First-principles data

LDA run on RhPt4 in R-3m, (10-11) surface, 4.8 Å film finished: calculated band gap = 0.00 eV
HSE run on Ba3PbMg2F12 in Amm2 finished: calculated band gap = 7.18 eV
HSE run on Ti4In, (010) film, about 8 Å thick ({001} on the underlying tetragonal axes), with Tl for the outermost In finished: calculated band gap = 0.00 eV
HSE run on Pt-Au compound Pt3Au in Pmmm, (110) slab, 11.4 Å film finished: calculated band gap = 0.00 eV
HSE run on MnFe4PtNi2 in Cm, (010) surface, 5.4 Å film finished: calculated band gap = 0.00 eV
HSE run on CdAs2 (cadmium arsenide) in P4_12_12, (001) slab, 10.3 Å film finished: calculated band gap = 1.72 eV; vs experimental value: bulk CdAs2 (tetragonal, I4122): band gap = 1.0 eV
LAK run on WCoPt2 in Cmcm finished: calculated band gap = 0.00 eV
HSE run on HfTaSi in P4/nmm finished: calculated band gap = 0.00 eV
LDA run on MgCd2Hg2S5 (magnesium cadmium mercury sulfide) in I-4m2, (100) slab, 8.3 Å film finished: calculated band gap = 1.51 eV
HSE run on Ir-Rh compound IrRh8 in I4/mmm, (001) slab, 7.6 Å film finished: calculated band gap = 0.00 eV
HSE run on BaMgAg in P4/nmm, (100) surface, 7.0 Å film finished: calculated band gap = 0.00 eV
HSE03+SOC run on NiSbAs in Pmn2_1, (010) slab, 9.8 Å film finished: calculated band gap = 0.00 eV
HISS run on CdGa4Bi4S (cadmium gallium bismuth sulfide) in R3m, (010) slab, 8.9 Å film finished: calculated band gap = 1.15 eV
GGA-PBEsol run on Zr3TiVN5 (zirconium titanium vanadium nitride) in Imm2, (010) slab, 8.9 Å film (remark: not the ground state; doubtful) finished: calculated band gap = 0.00 eV
r²SCAN run on Zr8Si (zirconium silicide) in I4/mmm finished: calculated band gap = 0.00 eV
HSE run on MnRhAs (manganese rhodium arsenide) in P6_3mc, (11-20) slab, 6.0 Å film finished: calculated band gap = 0.00 eV
LDA run on Sr-Mg-Pd compound SrMgPd, (100)-oriented film, about 8 Å thick, with Ni for the outermost Pd finished: calculated band gap = 0.00 eV
HSE run on Sc2ZrAlSi (scandium zirconium aluminum silicide) in P4/mmm finished: calculated band gap = 0.00 eV
HSE run on Ba8Pd4Te3S in C2/m finished: calculated band gap = 0.85 eV
HSE run on Na2InGaSe4 (sodium indium gallium selenide) in I-4, (100) slab, 16.8 Å film finished: calculated band gap = 2.30 eV
r²SCAN run on Mn2VS4 (manganese vanadium sulfide) in C2/m, (001) slab, 10.4 Å film finished: calculated band gap = 0.00 eV
r2SCAN0 run on MgCdZn2Te4 (magnesium cadmium zinc telluride) in Cm finished: calculated band gap = 2.74 eV
HSE run on Ni-Cu-Ga compound Ni3Cu2Ga in Cmmm, (100) slab, 3.7 Å film finished: calculated band gap = 0.00 eV
HISS+SOC run on TiIrZn2 in F-43m, (110) surface, 10.8 Å film finished: calculated band gap = 0.00 eV
r²SCAN run on Y-Rh-Zn compound YRh2Zn4 in P4_2/mnm, (100) slab, 14.7 Å film finished: calculated band gap = 0.00 eV
HSE run on Pb3Sn2S2Se3 in R3m, (11-20) surface, 4.2 Å film finished: calculated band gap = 1.92 eV
HSE12s run on Sc-Co-Cu compound Sc5Co4Cu in P4/mmm, (110) slab, 8.7 Å film finished: calculated band gap = 0.00 eV
HSE run on Ti-Cu compound Ti5Cu in Cmmm, (100) slab, 6.0 Å film finished: calculated band gap = 0.00 eV
mTASK run on Mg2Pd3As2 in C2/m, (100) surface, 9.5 Å film finished: calculated band gap = 0.00 eV
MS2 run on γ-Ag2WO4 in Fd-3m finished: calculated band gap = 1.70 eV; vs experimental value: band gap = 3.21 eV (powder, diffuse reflectance)
HSE run on Ga3N2P in Imm2, (100) slab, 6.8 Å film finished: calculated band gap = 2.54 eV
r²SCAN run on MgSc3In2 in P4/mmm, (110) surface, 10.0 Å film finished: calculated band gap = 0.00 eV